Computed values

- hexagonal MgTe (P63mc): PET-MAD-S 1.6 (machine-learned potential) volume 33.8 Å³ per atom
- tetragonal AlScLa2O6 (P4/mmm), under 5 GPa pressure: DFT-r2SCAN volume 11.8 Å³ per atom
- rhombohedral Mg2Li2CO (R3m), under 3 GPa pressure: MACE-MPA-0+D3(BJ) (machine-learned potential) volume 10.6 Å³ per atom
- rhombohedral GaYN2 (R-3m): optB88-vdW volume 12.1 Å³ per atom
- orthorhombic ZrSi2O6 (C222): DFT-PBEsol volume 17.2 Å³ per atom
- rhombohedral SnMgN2 (R3m), +3% [0001] uniaxial strain: SevenNet-0+D3(BJ) (machine-learned potential) volume 14.4 Å³ per atom
- GaBNAs (P-6m2), at 0.5 GPa: r2SCAN+D3(BJ) volume 17.1 Å³ per atom
- zinc-blende InAs (F-43m): DFT-PBEsol volume 28.2 Å³ per atom; vs measured: volume 27.79 Å³/atom (diffraction)
- monoclinic Ti3HfO8 (P2/m), -1.5% (001) biaxial strain: DFT-PBE volume 11.0 Å³ per atom
- cubic GaSb: MS2 volume 28.5 Å³ per atom
- B3 AlP: PBE+D3 volume 20.6 Å³ per atom
- orthorhombic WNbGeSi3 (Amm2): PET-OMAD-S (machine-learned potential) volume 14.2 Å³ per atom
- InTl4AlSb6 (Cm): DFT-PBE volume 37.0 Å³ per atom
- Zn3GeO4 (R3m), +0.5% biaxial strain in the (0001) plane: rev-vdW-DF2 volume 12.6 Å³ per atom
- CdHg2Se3 (P3m1): DFT-r2SCAN volume 29.4 Å³ per atom
- SnSb (F-43m): DFT-PBEsol volume 38.4 Å³ per atom; vs measured: SnSb (Fm-3m): volume 28.79 Å³/atom (diffraction)
- rock-salt GeSe (Fm-3m): rev-vdW-DF2 volume 22.4 Å³ per atom; vs measured: GeSe (Pnma): volume 22.57 Å³/atom (diffraction)
- cubic Au (Im-3m): AM05 volume 17.0 Å³ per atom; vs measured: Au (Fm-3m): volume 16.96 Å³/atom (diffraction)
- tetragonal GeHf5N8 (I-4): DFT (LDA) volume 12.4 Å³ per atom
- orthorhombic HfGe2TiO8 (Cmmm): DFT-PBE volume 10.8 Å³ per atom
- monoclinic Mo2F5 (C2/c): PET-OMat-S (machine-learned potential) (remark: not the ground state) volume 16.9 Å³ per atom
- Sn3SiC2 (P3m1), at 8 GPa: DFT (LDA) volume 16.4 Å³ per atom
- monoclinic IrMoGe2 (P21), -2.4% (001) biaxial strain: MACE-MPA-0 (machine-learned potential) volume 14.9 Å³ per atom
- triclinic Pt2SSe3 (P-1): PBE+D3(BJ) volume 19.2 Å³ per atom